First-principles data

AlFe4Ge (C2/m) was studied in the RPA on the volume (on r²SCAN's orbitals), where its V_0 (RPA) equals 12.60 Å³ per atom.

H2Mg5O6 (R-3m) was studied in the RPA on the volume (on r²SCAN's orbitals), where its V_0 (RPA) equals 8.77 Å³ per atom.

Within the RPA on the volume (on r²SCAN's orbitals), Cd3Mg2S4Te (Cm) is found to have a V_0 (RPA) of 25.47 Å³ per atom.

Within the RPA on the volume (on r²SCAN's orbitals), cubic Laves phase Rh2Y is found to have a V_0 (RPA) of 17.65 Å³ per atom. When it is measured, the volume is 17.56 Å³/atom (diffraction).

Within the RPA on the volume (on r²SCAN's orbitals), YRu3B2 (P6/mmm) is found to have a V_0 (RPA) of 13.07 Å³ per atom. As measured, it has a volume of 13.13 Å³/atom (diffraction).

scandium oxyhydroxide (ScO(OH)) (Pmn21) was studied in the RPA on the volume (on r²SCAN's orbitals), where its V_0 (RPA) equals 9.52 Å³ per atom.

CaCu5-type Cu5Y was studied in the RPA on the volume (on r²SCAN's orbitals), where its V_0 (RPA) equals 14.72 Å³ per atom. Experiment gives it a volume of 14.81 Å³/atom (diffraction).

Within the RPA on the volume (on r²SCAN's orbitals), Mg3HgTe4 (P-43m) is found to have a V_0 (RPA) of 33.62 Å³ per atom.